DFT results

optPBE-vdW predicts that SrMgAuSiGe (C2221) has a calculated energy band gap of 0.00 eV. HSE06 hybrid DFT gives trigonal YTlGeCl₆ (P312, no. 149) (on the lattice of YTlGeBr6) a calculated energy band gap of 4.82 eV. mTASK predicts that Ga4S4TeSe (Imm2) has a calculated energy band gap of 3.37 eV. SOGGA11-X predicts that Hg2STe (P-4m2) (+1% biaxial strain in the (001) plane) has a calculated energy band gap of 1.43 eV. HSEsol+SOC gives rhombohedral ordered Mg₀.₂Cd₀.₈Te (R3m, no. 160) (+0.75% uniaxial strain along [1-100]) a calculated energy band gap of 1.29 eV. rSCAN gives cubic RhGa intermetallic (Pm3̄m, no. 221) (on the lattice of CoGa) a calculated energy band gap of 0.00 eV. DFT-LDA gives tetragonal ordered Mg₀.₂Zn₀.₈O (I4̄m2, no. 119) a calculated energy band gap of 1.11 eV. When Mg0.2Zn0.8O (wurtzite, P63mc) is measured, the band gap is 3.58 eV (film, 300 K, UV-Vis transmittance and reflectance). HSE06 hybrid DFT predicts that tetragonal magnesium cadmium zinc selenide MgCdZn₂Se₄ (P4̄2m, no. 111) has a calculated energy band gap of 2.37 eV. HSE06 hybrid DFT predicts that trigonal Al₄PAsSb₂ (P3m1, no. 156) has a calculated energy band gap of 0.99 eV. r2SCAN+rVV10 predicts that monoclinic silver lead sulfide Ag₂Pb₂S₃ (C2/m, no. 12) (on the lattice of Na2Pb2S3) has a calculated energy band gap of 0.88 eV. HSE06 hybrid DFT predicts that rhombohedral Ta₂W₃Mn intermetallic (R3̄m, no. 166) (on the lattice of Ta2V3Mn) has a calculated energy band gap of 0.00 eV. SCAN predicts that orthorhombic indium gallium aluminum antimonide InGa₂AlSb₄ (Pmm2, no. 25) has a calculated energy band gap of 0.24 eV.